With RPBE, we obtain for Pt3NiSi4 in Pm (+3% biaxial strain in the (001) plane, other dimensions held) a calculated band gap of 0.00 eV.
Calculations on Ba2SnTiO6 in Fm-3m with HSEsol yield a calculated band gap of 4.26 eV.
Calculations on LiCa3MgB3N6 in #166 with DFT (PBEsol) yield a calculated band gap of 2.05 eV.
Calculations on HfZr2S6 in P-3m1 with r2SCAN meta-GGA yield a calculated band gap of 0.00 eV.
With DFT-LDA, we obtain for rutile TiO2 in #136 (+1% biaxial (001) strain at constant perpendicular cell length) a calculated band gap of 1.78 eV. In the lab, unstrained TiO2 (rutile, P42/mnm) shows a band gap of 3.03 eV (bulk).
With HSE06 hybrid DFT, we obtain for magnesium silver phosphide (MgAgP) in #62 (remark: doubtful: the step to a band edge, which was taken from another method's bands, may not hold here) a calculated band gap of 0.00 eV.
Calculations on GaGe2SbTe5 in #156 with LAK yield a calculated band gap of 0.00 eV.
With HSE06 hybrid DFT, we obtain for Pb3ZrTi2O9 in Pmm2 (+2% biaxial strain in the (001) plane, other dimensions held) a calculated band gap of 3.41 eV.
With DFT (PBE), we obtain for a 2D sheet of hafnium zirconium selenide (Hf2ZrSe6) (biaxial in-plane strain ε = -3%) a calculated band gap of 0.00 eV.
With DFT (PBE), we obtain for Ga2Al2N3As in #8 (+0.75% uniaxial deformation along [001]) a calculated band gap of 0.00 eV.
With SCAN, we obtain for Ta2CN in P-6m2 (+2.4% uniaxial strain along [0001], other dimensions held) a calculated band gap of 0.00 eV.
With HSE06 hybrid DFT, we obtain for BaGeCO in #156 (constrained to the PbGeCO lattice) a calculated band gap of 0.73 eV.
Calculations on tin tungsten oxide (SnWO5) in #6 with HSE06@PBE yield a calculated band gap of 2.13 eV.
Calculations on B3N2P in #38 with PBE+D3(BJ) yield a calculated band gap of 0.64 eV.
Calculations on ordered CdS0.4Se0.2Te0.4 in #119 with HSE06+D3(BJ) yield a calculated band gap of 1.23 eV.
Calculations on Hf2ZrSiO8 in #25 with DFT (PBE) yield a calculated band gap of 1.81 eV.
Calculations on B1 KBr (under 1 GPa) with HSE06 hybrid DFT yield a calculated band gap of 5.61 eV. In experiments on KBr (Fm-3m) at ambient pressure, the band gap is 7.4 eV.
Calculations on ordered TaAs0.5P0.5 in #44 with optB88-vdW yield a calculated band gap of 0.00 eV.
With rev-vdW-DF2, we obtain for molybdenum oxide (MoO3) in #63 (remark: doubtful: the gap is so narrow that the bands may be crossed or inverted) a calculated band gap of 0.06 eV. Experiment gives MoO3 (orthorhombic layered, Pnma) a band gap of 3.0 eV.
With DFT-LDA, we obtain for TiTa3Mo4 in Cmm2 a calculated band gap of 0.00 eV.
With HSE06 hybrid DFT, we obtain for ScAlN2 in C2/m a calculated band gap of 1.91 eV.
Calculations on hcp Zn in #194 (+1% uniaxial deformation along [0001]) with TPSS yield a calculated band gap of 0.00 eV. Experiment gives unstrained Zn (P63/mmc) a band gap of 0 eV (a metal, no gap).
Calculations on the Ti-Co-Al compound Ti6Co3Al7 in #25 (applied [100]–[010] shear of +1.2%) with DFT (PBE) yield a calculated band gap of 0.00 eV.
Calculations on ordered Sn0.2Ge0.8S0.2Se0.8 in #12 ((001) plane strained biaxially by +1.5%) with r2SCANh yield a calculated band gap of 0.00 eV.
Calculations on gallium nitride (GaN) in #194 with GW (G0W0@PBEsol) yield a calculated band gap of 2.42 eV. Measurements on GaN (hexagonal) find a band gap of 3.4 eV (298 K, direct, approximate).
With DFT-LDA, we obtain for hafnium vanadium silicide (HfV3Si4) in #6 a calculated band gap of 0.00 eV.
Calculations on GeScSb3S7 in #156 (-2% uniaxial deformation along [0001]) with DFT (PBEsol) yield a calculated band gap of 0.53 eV.
Calculations on Au2BiAsO8 in #5 (+2% uniaxial deformation along [100]) with PW91 yield a calculated band gap of 1.06 eV.
With PBE+D3(BJ), we obtain for ordered AlP0.5As0.5 in #156 ((0001) plane strained biaxially by +1%) a calculated band gap of 1.36 eV.
With GW (G0W0@PBEsol), we obtain for calcium titanium oxide (CaTiO3) in #221 a calculated band gap of 3.42 eV. Experiment gives CaTiO3 (perovskite, Pnma) a band gap of 3.5 eV (approximate).
Calculations on CdZn3O4 in Cm with HSE06@PBE yield a calculated band gap of 1.96 eV. When CdZn3O4 (alloy, P63mc) is measured, the band gap is 2.46 eV (film, near-band-edge luminescence).
Calculations on NaAgLi2H8N4 in C2 (+3.6% uniaxial strain along [001], other dimensions held) with HSE06@PBE yield a calculated band gap of 3.52 eV.